Experiment gives TaMoN (P4/nmm) at ambient pressure a volume of 12.34 Å³/atom (diffraction). Calculations on TaMoN (P4/nmm) (at 3 GPa) with PBEsol yield an average volume per atom of 12.0 Å3/atom.
With SevenNet-l3i5 (machine-learned potential), we obtain for D019 Ti3Sn (P6_3/mmc, #194) an average volume per atom of 18.0 Å3/atom.
Calculations on Sc2CuAgTe4 (Ima2, #46) with HSE06 yield an average volume per atom of 26.0 Å3/atom.
With SG4, we obtain for Y3Co (Cmcm, #63) (at 6 GPa) an average volume per atom of 22.7 Å3/atom.
With PET-OMat-S (machine-learned potential), we obtain for WIr7 (Fm-3m, #225) an average volume per atom of 14.6 Å3/atom.
Calculations on TlAlPAs (I41md) with PBEsol yield an average volume per atom of 20.4 Å3/atom.
With MS-PBEl, we obtain for BiInTe3 (R3m, #160) an average volume per atom of 31.3 Å3/atom.
Experimentally, unstrained Ru (P63/mmc) has a volume of 13.55 Å³/atom (diffraction). With PBEsol, we obtain for Ru (ε_[11-20] = -1.5%, uniaxial) an average volume per atom of 13.2 Å3/atom.